Calculated properties

When rhombohedral ZrNbMoP3 (R3, no. 146) is calculated with DFT (PBEsol), the E_f is -1.05 eV atom⁻¹.

We ran OFR2 on tetragonal HfTiSb (P4/nmm, no. 129) (remark: doubtful: it includes the strain energy of another functional's geometry) and found that its E_f is -0.55 eV atom⁻¹.

When La2Au4Zn3Cd (C222) is calculated with WC (remark: doubtful: it includes the strain energy of another functional's geometry), the E_f is -0.50 eV atom⁻¹.

When ZrV4Hf (F-43m) is calculated with HSE06 hybrid DFT, the E_f is 0.11 eV atom⁻¹.

When tetragonal Ti2Ga (I4/mmm, no. 139) is calculated with rSCAN (remark: doubtful: it includes the strain energy of another functional's geometry), the E_f is -0.40 eV atom⁻¹. Experiment gives Ti2Ga (P63/mmc) a formation enthalpy of -117 kJ/mol (give or take 0.015, by high-temperature direct synthesis calorimetry).

We ran WC on orthorhombic Ba2SrCaS4 (Cmmm, no. 65) (remark: doubtful: it includes the strain energy of another functional's geometry) and found that its E_f is -2.10 eV atom⁻¹.

When Ba2CdSb2 (Cmc21) is calculated with HSE06 hybrid DFT, the E_f is -1.04 eV atom⁻¹.

When CoSc3N (Pm-3m) is calculated with WC (remark: doubtful: it includes the strain energy of another functional's geometry), the E_f is -0.86 eV atom⁻¹.